NiPdAlF6 (C2/c); hybrid DFT (HSE06); calculated band gap 3.39 eV
LiMgAl3H12 (P21/c, No. 14); hybrid DFT (HSE06); calculated band gap 6.18 eV
NiPtO4 (Cmmm, No. 65); hybrid DFT (HSE06); calculated band gap 0.00 eV
Cs2AgRuCl6 (P-3m1, No. 164); hybrid DFT (HSE06); calculated band gap 1.70 eV
Tl4PbSe3 (P4/ncc, No. 130); hybrid DFT (HSE06); calculated band gap 0.37 eV [experiment: band gap 0.34 eV (tetragonal, single crystal, ellipsometry / UV-vis diffuse reflectance)]
La4BiAsTe2 (P2/m); r²SCAN+rVV10; calculated band gap 0.00 eV
Tl2MnV2Te6 (C2/m, No. 12); hybrid DFT (HSE06); calculated band gap 0.00 eV
C32H24N6O2 (P-1, No. 2); r²SCAN+rVV10; calculated band gap 3.23 eV